Simulation summary

We ran PBE+D3(BJ) on zinc-blende gallium(III) phosphide and found that its ⟨ε∞⟩ is 10.31, its long-wavelength refractive index n∞ averaged over polarisation directions is 3.211 and its birefringence (ne − no) is 0.000. In experiments on it, the electronic permittivity is 9.11 and the refractive index is 3.37 (sphalerite). When a sheet of NiTe (+2.4% biaxial strain in its plane) is calculated with r2SCAN, the WF is 4.54 eV. We ran PET-OMat-S (machine-learned potential) on PtNiSi4 (R-3m, No. 166) and found that its elastic modulus C44 is 19.20 GPa, its Hill-averaged Poisson ratio is 0.431, its polycrystalline longitudinal elastic wave velocity vl is 4.898 km s⁻¹, its shear sound speed (polycrystalline) is 1.704 km s⁻¹ and its Debye temperature from elastic constants is 234.1 K. When CuBiO2 (P4mm) is calculated with PBE+D4, the D(E) averaged from about 0.2 eV below to about 0.2 eV above EF is 0.184 states/eV per atom and the average vF is 5.317 10⁵ m/s. We ran PBEsol on ordered Sn0.5Si0.5S2 (I-4, No. 82) and found that its elastic modulus C13 is 20.21 GPa, its elastic modulus C33 is 35.15 GPa and its elastic modulus C44 is 21.18 GPa. We ran SevenNet-0 (machine-learned potential) on Ta2NbCrN4 (P3m1, No. 156) and found that its atomic volume is 12.0 Å³/atom. When NaBe2BO3F2 (R32, No. 155) (at 5 GPa) is calculated with LDA, the calculated bandgap is 6.69 eV. When LiBeN (P21/c, No. 14) is calculated with PBEsol, the atomic volume is 8.4 Å³/atom. Experimentally, LiBeN (P21/c) has a volume of 8.58 Å³/atom (diffraction). We ran GW (G₀W₀@PBE) on GaAl2P3 (P3m1, No. 156) and found that its calculated lowest direct bandgap is 3.051 eV. When β-gallium(II) selenide is calculated with LDA, the lowest ω_opt(Γ) (< 0 if imaginary) is 11.84 1/cm. We ran PBE on Cd2SSe (P-4m2) and found that its atomic volume is 27.9 Å³/atom. We ran PBEsol on ordered Mg0.75Zn0.25O (P4/mmm, No. 123) (at 2.5 GPa) and found that its lowest ω_opt(Γ) (< 0 if imaginary) is 147.0 1/cm.